Compound & Symmetry & Case & Functional & Result & observed \\
\hline
Al$_{2}$GaPAs$_{2}$ & I$\bar{4}$m2 & [001] axis strained uniaxially by -1% & HSE06 & calculated smallest direct gap 2.181 eV & - \\
ZnMg$_{3}$Se$_{4}$ & P$\bar{4}$3m & - & PBE0 & calculated smallest direct gap 3.849 eV & - \\
ZnCd$_{4}$S$_{3}$Te$_{2}$ & R3m & - & HSE06 & calculated smallest direct gap 0.658 eV & - \\
Zn$_{5}$MgS$_{2}$Se$_{4}$ & Cm & uniaxial ε_[001] = -1.5%, ε$_{⊥}$ = 0 & optB86b-vdW & calculated smallest direct gap 1.607 eV & - \\
GaTaO4 & Cmmm & - & QSGW & calculated smallest direct gap 4.699 eV & - \\
Si$_{2}$ClF$_{5}$ & I4mm & - & HSE06 & calculated smallest direct gap 5.605 eV; hole mass (harmonic mean over directions) 3.603 m_e & - \\
PbRhHfLi & F$\bar{4}$3m & - & PBEsol & calculated smallest direct gap 1.538 eV & - \\
chalcopyrite CdSnAs2 & I-42d & - & HSE06 & calculated smallest direct gap 0.227 eV & band gap 0.26 eV (chalcopyrite) \\
Na$_{2}$Sr$_{2}$AsPO$_{8}$ & Amm2 & - & r2SCAN & calculated smallest direct gap 4.407 eV & - \\
chalcopyrite SnZnAs$_{2}$ & - & - & GW (G₀W₀@HSE06) & calculated smallest direct gap 0.774 eV & band gap 0.59 eV (single crystal) \\
MgCaSrPSb & Cmc2$_{1}$ & at the lattice parameters of SrCaMgAsSb & HSE06 & calculated smallest direct gap 1.716 eV & - \\
Al$_{3}$GaN$_{4}$ & P$\bar{4}$3m & - & PBEsol & calculated smallest direct gap 3.308 eV & Al3GaN4 (alloy, P63mc): band gap 5.2 eV (film, doped, 295 K, photoluminescence) \\